With PET-OMat-S (machine-learned potential), we obtain for strontium niobium tin oxide (Sr$_2$NbSnO$_6$) (space group I4/m) (remark: without LO-TO splitting) a highest zone-center phonon of 495 cm-1.
Calculations on intermetallic MgRhZn (space group Amm2) (+3% biaxial strain in the (100) plane, other dimensions held) with HSE yield a density of states within about 0.2 eV of the Fermi level of 0.219 states/eV per atom, an energy relative to the unstrained cell of 21.20 meV/atom and a mean in-plane stress, positive in tension of 7.037 GPa.
With SevenNet-0 (machine-learned potential), we obtain for lanthanum zirconium nickel germanide (LaZrNi$_2$Ge$_2$) (space group P$\bar{3}$m1) a lowest optical phonon at the zone centre (negative if imaginary) of 74.65 cm⁻¹.
Calculations on barium copper germanide (BaCuGe$_2$) (space group R$\bar{3}$m) with r²SCAN yield a resistivity from phonons at 300 K (in the basal plane) of 26.13 μΩ cm, a resistivity from phonons at 300 K (along c) of 42.93 μΩ cm, an electron-phonon coupling constant λ of 0.426 and an electrons' mean free path at 300 K of 7.576 nm.
Calculations on intermetallic ScTiZr$_6$Cu$_4$ (space group I4mm) (+2.4% biaxial strain in the (001) plane, other dimensions held) with HSE yield a density of states within about 0.4 eV of the Fermi level of 0.505 states/eV per atom, an energy relative to the unstrained cell of 15.47 meV/atom and a mean in-plane stress, positive in tension of 5.163 GPa.
Calculations on lead cadmium telluride (Pb$_7$CdTe$_8$) (space group Pmmm) with HSE yield a computed band gap of 0.86 eV.
Calculations on In3P2Sb (space group I-4m2) with TM yield a volume of 28.2 Å³/atom.
With PET-MAD-S 1.6 (machine-learned potential), we obtain for In3PBi2 (space group P3m1) (remark: metallic, and in good metals electrons carry most of the heat; the lattice part leaves out scattering by electrons, so may be too high) a lowest optical phonon at the zone centre (negative if imaginary) of 25.74 cm⁻¹, a mean lattice thermal conductivity at 300 K of 3.796 W/(m K), a lattice thermal conductivity across the c axis at 300 K of 4.012 W/(m K), a lattice thermal conductivity along the c axis at 300 K of 3.366 W/(m K) and a mean lattice thermal conductivity at 300 K with a single isotope of each element of 3.798 W/(m K).
Calculations on In$_2$Ga$_2$P$_3$Bi (space group R3m) with PET-OMAD-S (machine-learned potential) yield a shear modulus (Hill average) of 27.19 GPa, a Young's modulus (Hill average) of 70.56 GPa, an elastic constant C11 of 96.79 GPa, an elastic constant C12 of 39.58 GPa, an elastic constant C13 of 34.60 GPa and an elastic constant C33 of 112.5 GPa.
Experimentally, SnO2 (P42/mnm) has a band gap of 3.6 eV (n-type). Calculations on rutile SnO$_2$ (space group P4$_2$/mnm) (+3% biaxial strain in the (100) plane, other dimensions held) with GGA-PBEsol yield a computed smallest direct gap of 0.235 eV.
Calculations on L12 Pt$_3$Ag (space group Pm$\bar{3}$m) (+0.8% biaxial strain in the (001) plane) with HSE yield a mean Fermi velocity of 5.482 10⁵ m/s, an energy relative to the unstrained cell of 0.935 meV/atom and a mean in-plane stress, positive in tension of 1.218 GPa.
With GGA-PBEsol, we obtain for silver tin cadmium chloride (Ag$_2$SnCdCl$_6$) (space group R3) an elastic Debye temperature of 147.2 K.
Calculations on InAlNSb (space group R3m) with r²SCAN+SOC yield a density of states within about 0.2 eV of the Fermi level of 0.386 states/eV per atom.
Calculations on HfGeSe$_4$ (space group I4$_1$/a) with GGA-PBEsol yield a density of states within about 0.4 eV of the Fermi level of 0.281 states/eV per atom, a shear modulus (Hill average) of 26.88 GPa, a Young's modulus (Hill average) of 72.53 GPa, an elastic constant C11 of 126.6 GPa, an elastic constant C12 of 66.49 GPa and an elastic constant C13 of 50.78 GPa.
Measurements on KScS2 (R-3m) find a volume of 22.76 Å³/atom (292 K, diffraction). Calculations on KScS2 (space group P-3m1) with LDA yield a volume of 21.6 Å³/atom.
With PET-OMat-S (machine-learned potential), we obtain for GaInNAs (space group Pmn21) (-3% biaxial strain in the (001) plane) a volume of 18.9 Å³/atom.